Compound & Symmetry & Case & Functional & Mean atomic volume [Å³ per atom] & observed \\
\hline
TiNbCN & P4/mmm & - & MACE-MPA-0 (machine-learned potential) & 10.4 & - \\
IrO2 & P42/mnm & - & PET-MAD-S 1.6 (machine-learned potential) & 10.6 & volume = 10.68 Å³/atom (diffraction) \\
HfZrRe2Si2 & Amm2 & -1.5% uniaxial strain along [100] & PBE & 15.9 & - \\
Ge2TiV & R-3m & - & r2SCAN & 16.4 & - \\
ordered Ge0.5Si1.5C3 & Cm & (010) biaxial strain, ε = +2.4% & r2SCAN & 10.0 & - \\
Cu3Ni4Sn7 & P3m1 & - & MACE-MPA-0 (machine-learned potential) & 20.5 & - \\
Ba2O6TiZr & P4/mmm & under uniaxial strain of -0.5% in the [001] direction & rigid-ion Morse (force field) & 13.8 & - \\
Al2As2InP & I-4m2 & under an applied pressure of 2 GPa & SevenNet-0 (machine-learned potential) & 23.6 & - \\
MoS2Se2W & P3m1 & - & GFN1-xTB (tight binding) & 18.3 & - \\
MgO2Sn & P21/m & under uniaxial strain of +1% in the [010] direction & MACE-MPA-0 (machine-learned potential) & 16.7 & - \\
ordered GaSe0.25S0.75 & P3m1 & (0001) biaxial strain, ε = +1.5% & PET-OMat-S+D3(BJ) (machine-learned potential) & 22.8 & - \\
GeSi3Ti3Zr & Pm & (001) biaxial strain, ε = +1.6% & PET-OMat-S (machine-learned potential) & 16.3 & - \\
WMoO6 & Pmm2 & +1.2% biaxial strain in the (001) plane & PBE & 14.6 & - \\
RbBiRu2O6 & P4/mmm & - & SevenNet-l3i5 (machine-learned potential) & 12.7 & - \\
In4S2SeTe & P3m1 & (0001) biaxial strain, ε = +1% & MACE-MPA-0+D3(BJ) (machine-learned potential) & 30.3 & - \\
HfN5Nb2Ta2 & I4mm & - & PBEsol & 10.7 & - \\